Simulation summary

1. spessartine (Mn3Al2Si3O12): optB88-vdW elastic constant C33 285 GPa, elastic constant C44 81.9 GPa, elastic constant C66 81.9 GPa; vs measured: C44 95.2 GPa (spessartite, garnet, single crystal, 298 K, 95 mol% spessartite)
2. c-Zr3N4 in I-43d: rVV10 volume 11 Å³ per atom; vs measured: volume 10.94 Å³/atom (diffraction)
3. wurtzite ZnO in P63mc: DFT (r2SCAN) longitudinal speed of sound 6.03 km/s, transverse speed of sound 2.75 km/s, Debye temperature 404 K; vs measured: longitudinal speed of sound 6.4 km/s (zincite), transverse speed of sound 2868 m/s (ceramic, conventionally sintered, extrapolated to zero porosity, ultrasonic velocity), Debye temperature 416 K
4. BaAg2SnS4 in I222, based on the r2SCAN crystal structure: DD-RSH-CAM with spin-orbit coupling computed least direct gap 2.57 eV
5. Cs4Ge(P2Se6)2 in Pca21: DFT-LDA volume 29 Å³ per atom; vs measured: volume 32.01 Å³/atom (293 K, diffraction)
6. cubic Rb2SnBr6: RPBE formation energy -1.2 eV per atom
7. wurtzite CdSe in P63mc, structure relaxed with r2SCAN+rVV10: RPA cohesive energy 2.42 eV per atom; vs measured: cohesive energy 484 kJ/mol (heats of formation)
8. Th3P4-type La3S4: HSEsol lattice constant a 8.629 Å; vs measured: a = 8.748 Å (Th3P4 type)
9. CoPS3 in C2/m: optB88-vdW (remark: in its own antiferromagnetic order) magnetic moment 0.0 μB per atom
10. Fe2MnSi in Fm-3m: DFT (r2SCAN) lattice constant a 5.565 Å; vs measured: a = 5.663 Å (L21, 298 K)
11. ilmenite MgTiO3: DFT (PBE) bulk modulus 160 GPa; vs measured: bulk modulus 161 GPa (single crystal, high-pressure single-crystal X-ray diffraction)
12. Ni in Fm-3m: DFT (r2SCAN) bulk modulus 221 GPa; vs measured: bulk modulus 186 GPa
13. hcp Dy: DFT-LDA volume 28 Å³ per atom; vs measured: volume 31.52 Å³/atom (diffraction)
14. Cs2HgSn3S8 in P212121: MS2 lattice constant a 7.797 Å, lattice constant b 12.971 Å, lattice constant c 18.095 Å; vs measured: a = 7.667, b = 12.341, c = 17.901 Å (293 K, diffraction, on the paper's own axes)
15. pyrochlore Y2Ti2O7: PBE0 lattice constant a 10.065 Å; vs measured: a = 10.09 Å (pyrochlore, X-ray diffraction)
16. AlV4S8 in F-43m: BEEF-vdW formation energy -1.0 eV per atom
17. benitoite (BaTiSi3O9): optB86b-vdW isotropic shear modulus 57.0 GPa, isotropic Young's modulus 147 GPa, isotropic Poisson's ratio 0.288, elastic constant C11 185 GPa, elastic constant C12 66.6 GPa, elastic constant C13 81.6 GPa
18. EuGa2Se4 in Fddd: rVV10 (remark: in its own antiferromagnetic order) magnetic moment 0.0 μB per atom
19. Tl4PbTe3 in I4/mcm: OFR2 volume 32 Å³ per atom; vs measured: volume 31.96 Å³/atom (diffraction)
20. monticellite (CaMgSiO4) in Pnma: PBE0 computed band gap 7.3 eV
21. TbInO3 in P63cm, on the r2SCAN structure: G0W0 from HSE06 (remark: 4f levels left out) computed least direct gap 4.69 eV
22. body-centered cubic K: r2SCAN+rVV10 elastic constant C33 4.2 GPa, elastic constant C44 2.7 GPa, elastic constant C66 2.7 GPa; vs measured: C44 1.88 GPa (bcc, single crystal, 295 K, adiabatic)
23. RbCuZrS3 in Cmcm, based on the r2SCAN crystal structure: mTASK computed least direct gap 1.31 eV; vs measured: band gap 1.44 eV (diffuse reflectance)
24. TaNi3 in P21/m: MS2 volume 12 Å³ per atom; vs measured: TaNi3 (Pmmn): volume 12.22 Å³/atom (diffraction)